Within HSE, IrCuZn6 [Pmm2] is found to have an electronic density of states near the Fermi level (within about 0.4 eV) of 0.242 states/eV per atom.
BiSb3P4S4 [P1] was studied in r²SCAN+D3(BJ) (remark: doubtful: the reference from which the result counts may be unsound), where its SbPS–BiPS mixing energy (P1 endmembers as reference) equals 0.276 meV/atom.
A neutral copper-on-sulfur antisite in CaCu3S3 [R-3] (28-atom supercell) was studied in GGA-PBEsol, where its electronic density of states near the Fermi level (within about 0.4 eV) equals 0.577 states/eV per atom.
Within GGA-PBEsol, ScZr2As [Cmcm] is found to have an electronic density of states near the Fermi level (within about 0.4 eV) of 0.883 states/eV per atom.
Within HSE, a chlorine-on-selenium substitution (site 2 of 5) in Zn7Se5Te2 [R3m] (1/15 substitution) (remark: doubtful: it includes the strain energy of another functional's geometry) is found to have an energy of substitution of 1.55 eV.
Within GGA-PBEsol, ScInGaAlO6 [R3] is found to have a formation energy per atom of -2.51 eV per atom.
A neutral Ni-on-Cu antisite in HfNiCuIn [P-3m1] (32-atom cell, from the pure elements) was studied in MACE-MPA-0 (machine-learned potential), where its E_f equals -0.52 eV.
Within r²SCAN, a molybdenum-on-iron substitution (site 1 of 4) in Fe13Ge3 [Pm-3m] (1/26 substitution) (remark: doubtful: it includes the strain energy of another functional's geometry) is found to have an energy of substitution of 1.20 eV.
Within WC, the PdNiSn2 (11-20) surface [P-3m1] (film thickness 8.0 Å) (remark: doubtful: it includes the strain energy of another functional's geometry) is found to have a γ_surf of 1.28 J m-2.
As measured, Ga0.2In0.8N (alloy, P63mc) has a band gap of 0.98 eV (film, 10 K, photoluminescence). Within HSE, a neutral N vacancy (next to 4 In) in In4GaN5 [Imm2] (30-atom cell) is found to have a calculated largest gap near EF of 1.578 eV and a calculated occupied-unoccupied gap of 0.000 eV.
A tin-on-titanium substitution (site 2 of 4) in ZrTiN2 [P4mm] (Sn doping level: 25%) was studied in GGA-PBEsol, where its electronic density of states near the Fermi level (within about 0.4 eV) equals 0.380 states/eV per atom.
Within r²SCAN, SnCdSe2 [P4/mmm] is found to have an electronic density of states near the Fermi level (within about 0.4 eV) of 0.155 states/eV per atom.
PtCuAl4 [C2/m] was studied in r²SCAN+SOC (remark: doubtful: it includes the strain energy of another functional's geometry), where its formation energy per atom equals -0.59 eV per atom.
Within MACE-MPA-0+D3(BJ) (machine-learned potential), a scandium-on-strontium substitution in Sr2OsO6 [P-3] (1/6 substitution) is found to have an energy of substitution of -0.80 eV.
the CaRhBi2 (100) surface [P4/nmm] (film thickness 9.0 Å) was studied in r²SCAN, where its work function Φ equals 3.76 eV.
HgAl2Po4 [I-4] was studied in r²SCAN, where its lattice parameter a equals 6.403 angstrom and its unit-cell parameter c equals 12.25 angstrom.
AcGaF6 [R-3m] was studied in SCAN, where its calculated largest gap near EF equals 6.983 eV and its calculated occupied-unoccupied gap equals 6.983 eV.
the V2Mo3Cr4 (10-10) surface [P-3m1] (film thickness 10.9 Å) was studied in HSEsol, where its electronic density of states near the Fermi level (within about 0.2 eV) equals 0.424 states/eV per atom.
CoPt5 [P4/mmm] was studied in GGA-PBEsol, where its B0 equals 275 GPa.
The (100) surface of Rh2Pd13 [P-1] (9.0 Å film) was studied in r²SCAN (remark: doubtful), where its magnetization M equals 0.56 Bohr magnetons per atom.
Within HSE, an arsenic-on-bismuth substitution in BaPd4BiP2 [P4/mmm] (1/4 substitution) (remark: doubtful: it includes the strain energy of another functional's geometry) is found to have an energy of substitution of 0.04 eV.
TlBi2Cl7 [P-1] was studied in GGA-PBEsol, where its calculated largest gap near EF equals 2.977 eV and its calculated occupied-unoccupied gap equals 2.977 eV.
An antimony-on-sulfur substitution (site 3 of 3) in W3MoS3Te5 [P1] (1/6 substitution) was studied in rev-vdW-DF2, where its calculated occupied-unoccupied gap equals 0.000 eV.
the Ca3Pd2 (100) surface [P4/mbm] (film thickness 15.4 Å) was studied in vdW-DF-C09 (remark: doubtful: it includes the strain energy of another functional's geometry), where its γ_surf equals 1.07 J m-2.